Calculated properties

Formula & Space group & Case & Theory & Remark & Result & observed \\
\hline
Zn2SnSiO6 & R3 & - & rigid-ion Morse (force field) & without LO-TO splitting & maximum zone-center phonon frequency (no LO-TO splitting) 860 1/cm & - \\
CaLi2 & Fd-3m & at 1.5 GPa & AM05 & - & cell volume per atom 25.3 A^3/atom & CaLi2 (Fd-3m) at ambient pressure: volume 28.94 Å³/atom (diffraction) \\
TlGaSeTe & R3m & - & MACE-MPA-0+D3(BJ) (machine-learned potential) & - & bulk elastic modulus 28 GPa & - \\
CuPt-ordered InGaSb$_{2}$ & - & (0001) biaxial strain, ε$_{∥}$ = -2.4%, ε$_{⊥}$ = 0 & DFT (PBE) & - & average nearest-neighbor distance ⟨d$_{NN}$⟩ 2.697 Å; shortest Sb nearest-neighbour distance 2.661 Å; maximum first-shell Sb–neighbour separation r$_{max}$ 2.827 Å & - \\
Fe3Co2Al8 & I-43m & - & DFT (PBE) & - & lattice parameter a 8.792 Å & - \\
hexagonal ReB$_{2}$ & - & - & rev-vdW-DF2 & doubtful: it includes the strain energy of another functional's geometry & ΔH$_{f}$ -0.44 eV per atom & - \\
Mn$_{6}$PbGe & P4/mmm & - & DFT (PBE) & not the ground state & cell volume per atom 13.8 A^3/atom & - \\
stannite-type Cu$_{2}$FeSnSe$_{4}$ & - & - & AM05 & - & magnetic moment per atom 0.00 Bohr magnetons per atom & - \\
InGa$_{2}$P$_{3}$ & Cmc2$_{1}$ & uniaxially strained by +1% along [100] & DFT-LDA & - & calculated energy gap 0.86 eV & - \\
L11 PtPd & R-3m & -1% biaxial strain in the (0001) plane & EAM (force field) & - & cell volume per atom 14.6 A^3/atom & - \\
In$_{3}$Ga$_{3}$P$_{2}$As$_{4}$ & Cm & - & PET-OMat-S (machine-learned potential) & without LO-TO splitting & maximum zone-center phonon frequency (no LO-TO splitting) 325 1/cm & - \\
Na$_{4}$Tl$_{2}$CSe & R$\bar{3}$m & - & rev-vdW-DF2 & doubtful: it includes the strain energy of another functional's geometry & ΔH$_{f}$ 0.20 eV per atom & - \\
Ga$_{2}$AlSb$_{3}$ & Imm2 & biaxially strained by +3.6% in the (001) plane & DFT (PBE) & - & total energy per atom referenced to zero strain 16.79 meV/atom; mean in-plane stress σ$_{∥}$ (positive = tensile) 2.413 GPa & - \\
tetragonal PbTiO3 & P4mm & +1.5% uniaxial strain along [100] & DFT (PBE) & - & lowest q = 0 optical phonon frequency ν$_{opt}$ (minus sign if imaginary) 92.95 1/cm & - \\
HgZnSSe & R3m & -3.6% uniaxial strain along [0001] & r2SCAN meta-GGA & - & lowest q = 0 optical phonon frequency ν$_{opt}$ (minus sign if imaginary) 25.91 1/cm & - \\
Sc$_{5}$InN$_{6}$ & P2/m & - & HSEsol & - & calculated energy gap 1.47 eV & - \\